{"compound": "rhombohedral scandium tungsten oxide Sc6WO12", "space_group": "R-3, No. 148", "system": "-1% uniaxial strain along [1-100]", "method": "MACE-MPA-0 (machine-learned potential)", "volume [Å³ per atom]": 12, "observed": "unstrained Sc6WO12 (R-3): volume = 11.66 Å³/atom (diffraction)"}
{"compound": "orthorhombic Al6AsSb5", "space_group": "Pmm2, No. 25", "method": "DFT (r2SCAN)", "volume [Å³ per atom]": 28}
{"compound": "tetragonal cobalt platinum oxide CoPtO4", "space_group": "I41md, No. 109", "system": "spins alternating (001) planes", "method": "DFT (r2SCAN)", "volume [Å³ per atom]": 10}
{"compound": "hcp Mg", "system": "+1% biaxial strain in the (0001) plane", "method": "DFT (r2SCAN)", "remark": "doubtful: the k-mesh, or the interpolation on it, may be too coarse", "volume [Å³ per atom]": 23, "observed": "unstrained Mg (P63/mmc): volume = 23.79 Å³/atom (diffraction)"}
{"compound": "Ta2CrSi2C5", "space_group": "P3m1", "method": "PET-OMat-S (machine-learned potential)", "volume [Å³ per atom]": 12}
{"compound": "La4RhAg3", "space_group": "Pmm2", "method": "DFT (r2SCAN)", "volume [Å³ per atom]": 28}
{"compound": "orthorhombic intermetallic Pd6CoAl2", "space_group": "Fmmm, No. 69", "system": "-2% biaxial strain in the (001) plane", "method": "DFT (PBEsol)", "volume [Å³ per atom]": 14}
{"compound": "rhombohedral lead tin sulfide Pb4SnS5", "space_group": "R-3m, No. 166", "method": "MACE-MPA-0 (machine-learned potential)", "volume [Å³ per atom]": 27}
{"compound": "rhombohedral intermetallic AgCu", "space_group": "R-3m, No. 166", "system": "-0.75% uniaxial strain along [0001]", "method": "MEAM (force field)", "volume [Å³ per atom]": 15}
{"compound": "triclinic C5H6N2O5", "space_group": "P-1, No. 2", "system": "at 4 GPa", "method": "r2SCAN+D3(BJ)", "volume [Å³ per atom]": 8, "observed": "C5H6N2O5 (P-1) at ambient pressure: volume = 9.51 Å³/atom (298 K, diffraction)"}
{"compound": "Cu3Au-type InPt3", "system": "-1.6% uniaxial strain along [110]", "method": "DFT-LDA", "volume [Å³ per atom]": 16, "observed": "unstrained InPt3 (Pm-3m): volume = 15.86 Å³/atom (diffraction)"}
{"compound": "rhombohedral La8NP3S3", "space_group": "R-3m, No. 166", "method": "DFT (r2SCAN)", "volume [Å³ per atom]": 27}
{"compound": "trigonal intermetallic Au7Ni2", "space_group": "P-31m, No. 162", "system": "-1.5% uniaxial strain along [1-100]", "method": "SevenNet-l3i5 (machine-learned potential)", "volume [Å³ per atom]": 17}
{"compound": "tetragonal intermetallic LaIrAl6", "space_group": "P4/mmm, No. 123", "method": "DFT (r2SCAN)", "volume [Å³ per atom]": 19}
{"compound": "tetragonal iron nickel boride Fe2NiB", "space_group": "I-4, No. 82", "method": "DFT (PBEsol)", "volume [Å³ per atom]": 9}
{"compound": "Y4Ag4Se3STe4", "space_group": "Pm", "method": "DFT (r2SCAN)", "volume [Å³ per atom]": 27}